Computed values

r2SCAN gives hexagonal WN (P6̄m2, hexagonal) a shear modulus of 175 GPa and a Young's modulus of 459 GPa. As measured, WN (phase not stated) has a Young's modulus of 390 GPa (single crystal).

r2SCAN+U+rVV10 predicts that CsFe₁₂Si₁₆O₄₈ (P2, monoclinic) has a shear modulus of 31 GPa and a Young's modulus of 78 GPa.

r2SCAN predicts that Y₆Fe₃Ni (Cm, monoclinic) has a shear modulus of 23 GPa and a Young's modulus of 60 GPa.

r2SCAN predicts that MgBeSe₂ (I4̄2d, tetragonal) has a shear modulus of 30 GPa and a Young's modulus of 78 GPa.

r2SCAN gives CaThAu₂Sn₂ (P4̄m2, tetragonal) a shear modulus of 34 GPa and a Young's modulus of 90 GPa.

r2SCAN predicts that NbV5Zn2 (P-4m2) has a shear modulus of 53 GPa and a Young's modulus of 141 GPa.

r2SCAN gives L10 CrPt a shear modulus of 130 GPa and a Young's modulus of 319 GPa.

r2SCAN+U gives Mn₃Cr₂Ge₃O₁₂ garnet a shear modulus of 68 GPa and a Young's modulus of 177 GPa.

r2SCAN gives MgBe8P6 (P21/m) a shear modulus of 67 GPa and a Young's modulus of 161 GPa.

r2SCAN gives Mn₄AsPo₃ (P6̄m2, hexagonal) a shear modulus of 18 GPa and a Young's modulus of 48 GPa.

r2SCAN+U predicts that Fe₂O₃ (P6̄m2, hexagonal) has a shear modulus of 21 GPa and a Young's modulus of 59 GPa. In experiments on Fe2O3 (R-3c), the shear modulus is 91 GPa and the Young's modulus is 228 GPa (298 K).

r2SCAN predicts that FeRe₂N₃ (P4/mmm, tetragonal) (NM calculation) has a shear modulus of 188 GPa and a Young's modulus of 481 GPa.

r2SCAN predicts that cubic ZrN has a shear modulus of 157 GPa and a Young's modulus of 392 GPa. As measured, ZrN (Fm-3m) has a shear modulus of 157 GPa (cubic rocksalt) and a Young's modulus of 510 GPa (fcc).

r2SCAN gives TiMnH (P4/nmm) a shear modulus of 69 GPa and a Young's modulus of 167 GPa.

r2SCAN gives Ti3W5Ir2 (P4/mmm) a shear modulus of 102 GPa and a Young's modulus of 272 GPa.

r2SCAN predicts that LiMgSc5V2N8 (R3m) has a shear modulus of 117 GPa and a Young's modulus of 292 GPa.

r2SCAN+U predicts that NaMg₂Cr₂F₁₄ (C2/m, monoclinic) has a shear modulus of 20 GPa and a Young's modulus of 50 GPa.

r2SCAN predicts that Cs₃Cu₂Br₉ (R3̄c, rhombohedral) has a shear modulus of 6 GPa and a Young's modulus of 14 GPa.

r2SCAN+rVV10 predicts that MgHg₂CoTe₄ (I4̄2m, tetragonal) has a shear modulus of 14 GPa and a Young's modulus of 39 GPa.

r2SCAN+U predicts that VSbO₄ (I4₁md, tetragonal) has a shear modulus of 109 GPa and a Young's modulus of 281 GPa.

r2SCAN gives Na2RuTaO6 (P21/c) a shear modulus of 101 GPa and a Young's modulus of 247 GPa.

r2SCAN+rVV10 predicts that Co₂RhBi₃ (P6₃/mcm, hexagonal) has a shear modulus of 44 GPa and a Young's modulus of 115 GPa.

r2SCAN+rVV10 gives NaTlBr₄ (P2₁2₁2₁, orthorhombic) a shear modulus of 6 GPa and a Young's modulus of 17 GPa.

r2SCAN gives Hf3ReOs3Ir9 (Fm-3m) a shear modulus of 190 GPa and a Young's modulus of 474 GPa.